First-principles data

Calculations on GaAl3AsSb3 (space group P3m1) (+2.4% uniaxial strain along [0001]) with r2SCAN+SOC yield a V/N of 28.2 Å³ per atom.
Calculations on Ni3Pd3Ti2 (space group C222) with DFT-r2SCAN yield a V/N of 13.2 Å³ per atom.
Calculations on Ba4Pd2CuAuP4 (space group Imm2) with PET-OMat-S (machine-learned potential) yield a V/N of 25.0 Å³ per atom.
Calculations on AlH2I5 (space group P1) with DFT (LDA) yield a V/N of 30.6 Å³ per atom.
Calculations on Ag3AuSe2 (space group R32) (under uniaxial strain of -2% in the [11-20] direction) with PET-MAD-S 1.6 (machine-learned potential) yield a V/N of 22.4 Å³ per atom. When unstrained Ag3AuSe2 (I4132) is measured, the volume is 20.52 Å³/atom (diffraction).
Calculations on BiHgNa2 (space group Cmcm) with HISS yield a V/N of 29.0 Å³ per atom.
With r2SCAN+D3(BJ), we obtain for ordered Ge0.5Si0.5C (space group P-6m2) (under uniaxial strain of +0.5% in the [11-20] direction) a V/N of 15.0 Å³ per atom.
Calculations on ClFHNa (space group Pmn2_1) with DFT-PBEsol yield a V/N of 16.1 Å³ per atom.
Calculations on Zn3SSe2 (space group Imm2) with Stillinger-Weber (force field) yield a V/N of 21.9 Å³ per atom.
With DFT-PBEsol, we obtain for AlB2P3 (space group P3m1) (under an applied pressure of 12 GPa) a V/N of 12.9 Å³ per atom.
With DFT (LDA), we obtain for 2H-WSe2 (space group P63/mmc) (at 1 GPa) a V/N of 19.1 Å³ per atom. As measured, WSe2 (P63/mmc) at ambient pressure has a volume of 20.26 Å³/atom (diffraction).
With DFT-PBEsol, we obtain for Y2ScAg3O6 (space group C2/m) a V/N of 15.2 Å³ per atom.
Calculations on Co4Si (space group I4/m) (under uniaxial strain of -0.5% in the [001] direction) with DFT-PBEsol yield a V/N of 10.3 Å³ per atom.
With rVV10, we obtain for Nb2S2Se4Ta (space group P3m1) a V/N of 21.8 Å³ per atom.
Calculations on Ge2Si3Sn (space group I-4m2) (under uniaxial strain of -2.4% in the [001] direction) with r2SCAN+rVV10 yield a V/N of 22.7 Å³ per atom.
With DFT-r2SCAN, we obtain for K2Se3Sn (space group P-1) (biaxially strained by -0.5% in the (001) plane) a V/N of 33.7 Å³ per atom.
With rVV10, we obtain for ScZr3N4 (space group Cmmm) a V/N of 12.2 Å³ per atom.
Calculations on Ag4Ga2La (space group I4/mmm) with rMS-RPBEl yield a V/N of 19.4 Å³ per atom.
With r2SCAN+D3(BJ)-ATM, we obtain for K2HgSiS3Se (space group Cm) a V/N of 26.1 Å³ per atom.
Calculations on MnSn2 (space group I4/mcm) with PET-OMat-S (machine-learned potential) yield a V/N of 19.4 Å³ per atom. As measured, it has a volume of 20.13 Å³/atom (diffraction).
With vdW-DF-C09, we obtain for CuMg5Y (space group P4/mmm) a V/N of 22.5 Å³ per atom.
Calculations on Ca2YAuO6 (space group Fm-3m) with optPBE-vdW yield a V/N of 14.1 Å³ per atom.
Calculations on ordered CuIn0.5Ga0.5TeSe (space group Fmm2) with DFT-PBEsol yield a V/N of 25.4 Å³ per atom.
With DFT-PBEsol, we obtain for BeBr2ClCs (space group Cmc2_1) a V/N of 32.0 Å³ per atom.
Calculations on Pt4SnSi3S4 (space group P1) with OFR2 yield a V/N of 17.0 Å³ per atom.
With DFT-PBEsol, we obtain for La2Ni3Si (space group P-6m2) a V/N of 19.1 Å³ per atom.
Calculations on AgCuMgZr (space group F-43m) with mBEEF yield a V/N of 17.4 Å³ per atom.
With r2SCAN+D3(BJ), we obtain for ordered LaSe0.75S0.25At (space group Cm) a V/N of 38.3 Å³ per atom.
With PET-OMat-S+D3(BJ) (machine-learned potential), we obtain for CdO2Pb (space group Pnma) (under an applied pressure of 8 GPa) a V/N of 14.8 Å³ per atom.
Calculations on CoCr4MnSe8 (space group F-43m) with DFT-HSE06 (remark: not the ground state) yield a V/N of 21.4 Å³ per atom.
Calculations on MgCdS2 (space group I-42d) with MACE-MPA-0 (machine-learned potential) yield a V/N of 24.6 Å³ per atom.
With AM05, we obtain for ordered Sr0.75Ba0.25S (space group Pm-3m) a V/N of 28.5 Å³ per atom.